{"formula": "Ba2TlNbO6", "sg": "R-3", "case": "+1.6% uniaxial deformation along [0001], cell otherwise fixed", "xc": "HSE06", "remark": "doubtful", "hole effective mass (harmonic mean over directions) [m0]": 0.682}
{"formula": "Pb7STe6", "sg": "C2/m", "xc": "r2SCAN", "E_form [eV per atom]": -0.52}
{"formula": "ordered HfTe0.5Se0.5", "sg": "P-6m2", "xc": "HSE06", "remark": "doubtful: it includes the strain energy of another functional's geometry", "E_form [eV per atom]": -0.96}
{"formula": "C6H12Cl2HgN4S3", "sg": "P-1", "xc": "SevenNet-0+D3(BJ) (machine-learned potential)", "lowest zone-centre optic mode frequency (negative when imaginary) [cm-1]": 24.29}
{"formula": "FeCu3", "sg": "I4/mmm", "case": "lattice parameters set to FeIr3 values", "xc": "r2SCAN", "elastic modulus C12 [GPa]": 54.56, "elastic modulus C13 [GPa]": 49.96, "elastic modulus C33 [GPa]": 79.62, "elastic modulus C44 [GPa]": 40.40, "highest spin moment of any atom [μ_B]": 3.354, "Poisson's ratio (Voigt–Reuss–Hill average)": 0.303}
{"formula": "Mn3Ge", "sg": "Pm-3n", "xc": "MACE-MPA-0 (machine-learned potential)", "bulk elastic modulus [GPa]": 119, "observed": "Mn3Ge (hexagonal kagome, antiferromagnetic, P63/mmc): bulk modulus 65.9 GPa (single crystal, 300 K, resonant ultrasound spectroscopy)"}
{"formula": "ordered TiRhMg0.5Zn0.5", "sg": "C2/m", "xc": "PBEsol", "spectral reflectance at 589 nm [%]": 51.87, "index of refraction at 589 nm": 3.117, "absorption index k at 589 nm": 2.992, "index of refraction at 193 nm": 1.020, "absorption index k at 193 nm": 1.996}
{"formula": "CuC2N3", "sg": "Cmcm", "case": "strained +2.4% in shear between [001] and [100]", "xc": "r²SCAN+D3(BJ)", "remark": "doubtful", "hole effective mass (harmonic mean over directions) [m0]": 1.008}
{"formula": "Sr2Bi2O7", "sg": "C2/m", "case": "lattice parameters set to Ba2Bi2O7 values", "xc": "vdW-DF-cx", "m_e* [m0]": 0.46}
{"formula": "Cs2TlCrF6", "sg": "Fm-3m", "xc": "MACE-MPA-0 (machine-learned potential)", "average volume per atom [A^3/atom]": 21.1}
{"formula": "ordered PbS0.5Te0.5", "sg": "R-3m", "case": "R3m-ordered, unlike-pair fraction 50%", "xc": "r2SCAN", "average volume per atom [A^3/atom]": 30.5}
{"formula": "Sn2H2Cl4", "sg": "P21/c", "case": "under 1.5 GPa pressure", "xc": "rVV10", "calculated energy band gap [eV]": 2.67}
{"formula": "InAlP2", "sg": "P3m1", "xc": "HSE06", "calculated energy band gap [eV]": 2.21, "observed": "Al0.5In0.5P (alloy, F-43m): smallest direct gap 2.61 eV (film, 6e+17 carriers per cm³, p-type cladding layer in laser structure, photoreflectance)"}
{"formula": "zinc-blende CdS", "sg": "F-43m", "xc": "PBEsol", "average volume per atom [A^3/atom]": 24.9, "observed": "volume 24.81 Å³/atom (diffraction)"}
{"formula": "HfOSe", "sg": "P4/nmm", "case": "(110) plane strained biaxially by -0.75%", "xc": "MACE-MPA-0 (machine-learned potential)", "average volume per atom [A^3/atom]": 14.5}
{"formula": "HfV2C2", "sg": "C2/m", "case": "ordered C2/m structure", "xc": "PBEsol", "N(E) within ~0.4 eV of E_F [states/eV per atom]": 0.575, "energy difference ΔE with respect to the Immm ordered configuration [meV atom⁻¹]": 146.7}